## hexagonal FePt3 (P6_3/mmc, #194)
MEAM (force field) results
atomic volume: 14.2 Å^3/atom
experiment: FePt3 (Pm-3m): volume = 14.42 Å³/atom (diffraction)

## tetragonal Zr2RuZn (P4/mmm, #123), (110) surface, 4.6 Å thick
r2SCAN results
surface energy γ: 1.76 J/m^2

## monoclinic Pt5Ag3 (Cm, #8), Al on the Pt site (Al_Pt) (site 1 of 3), 1 of 20 replaced
HSE06 results
density of states N(E) averaged over approximately E_F ± 0.4 eV: 0.495 states/eV per atom

## monoclinic ZrPt6Zn5 (C2/m, #12), neutral vacancy on the Zn sublattice (V_Zn) (site 2 of 3), 36-atom supercell
PBEsol results
density of states N(E) averaged over approximately E_F ± 0.4 eV: 0.266 states/eV per atom

## rhombohedral Y2C3N6 (R-3c, #167), In on the Y site (In_Y), 1 of 8 replaced
PBEsol results
substitution energy: 4.91 eV

## rhombohedral Y2PtTe (R3m, #160), (11-20) surface, 6.2 Å thick
HSE06 results
remark: doubtful: it includes the strain energy of another functional's geometry
surface energy γ: 1.00 J/m^2

## tetragonal Co2AgCu (I4/mmm, #139), Ni on the Cu site (Ni_Cu), 1 of 9 replaced
BEEF-vdW results
density of states N(E) averaged over approximately E_F ± 0.4 eV: 1.094 states/eV per atom
spin polarization around the Fermi energy: -73.99 %
total magnetization of the cell: 30.8 μB
maximum spin magnetic moment on a single atom: 1.726 μB

## tetragonal Cu2CrSe4 (I-42m, #121), 2D sheet, 2 monolayers
HSE06 results
IP: 5.42 eV

## cubic YAl (Pm-3m, #221), (110) surface, 7.6 Å thick
HSEsol results
remark: doubtful: it includes the strain energy of another functional's geometry
surface energy γ: 1.33 J/m^2

## monoclinic rubidium tetrachloroaurate (RbAuCl4) (C2/c, #15), Pt on the Au site (Pt_Au), 1 of 6 replaced
EV93 results
total magnetization of the cell: 1.006 μB
maximum spin magnetic moment on a single atom: 0.549 μB

## beta-KP2BiSe6, Ge on the Bi site (Ge_Bi), 1 of 4 replaced
LDA results
remark: doubtful: it includes the strain energy of another functional's geometry
substitution energy: 1.54 eV

## alpha-calcium fluoride, Nb on the Ca site (Nb_Ca), 5% Nb doping
PBEsol+SOC results
remark: doubtful: a missing or small moment may come from starting with too little spin, or none
total magnetization of the cell: 1.006 μB
maximum spin magnetic moment on a single atom: 0.784 μB

## Ti3Cu2Al4 (C2/m)
AM05 results
density of states N(E) averaged over approximately E_F ± 0.2 eV: 0.616 states/eV per atom

## orthorhombic V2HfMoO8 (Cmm2, #35)
PET-OMat-S (machine-learned potential) results
remark: doubtful: it relaxed to a cell whose proportions differ from the given one's by over 8%
bulk modulus K: 214 GPa

## Ta2AuAl (P4/mmm), (110) surface, 6.0 Å film
HSE06 results
theoretical bandgap: 0.00 eV

## tetragonal ScAuIn5 (P4/mmm, #123)
r2SCAN results
density of states N(E) averaged over approximately E_F ± 0.4 eV: 0.419 states/eV per atom

## monoclinic InGa3P3Sb (Pm, #6), neutral Ga-on-In antisite (Ga_In), pure-element reservoirs, 32-atom supercell
HSE06 results
remark: doubtful: it includes the strain energy of another functional's geometry
E_f: -0.46 eV

## monoclinic Sr8RhAu2 (C2/m, #12), Pt on the Au site (Pt_Au), 1 of 6 replaced
PBEsol results
density of states N(E) averaged over approximately E_F ± 0.4 eV: 0.656 states/eV per atom

## rhombohedral Pt2PdNi4 (R3m, #160)
r2SCAN+rVV10 results
density of states N(E) averaged over approximately E_F ± 0.2 eV: 0.746 states/eV per atom
spin polarization around the Fermi energy: -56.45 %
maximum spin magnetic moment on a single atom: 1.085 μB

## trigonal Co3Si2Ge (P-3m1, #164)
HSE06 results
theoretical bandgap: 0.00 eV

## SrIrCoO6 (P312), (11-20) surface, 5.1 Å film
PBEsol+DMFT results
max. long-lived d moment (PM state): 0.030 μB
largest instantaneous d-shell magnetic moment: 1.186 μB

## orthorhombic CuSn4 (Ccce, #68)
r2SCAN results
heat of formation: 0.13 eV per atom

## Rh2CoAl (P3m1), (11-20) surface, 5.4 Å film
PBEsol results
total magnetic moment per atom: 0.38 μB/atom

## orthorhombic Pd5Cu2Sb (Fmmm, #69), Bi on the Sb site (Bi_Sb), 1 of 4 replaced
PET-OMAD-S (machine-learned potential) results
substitution energy: 0.82 eV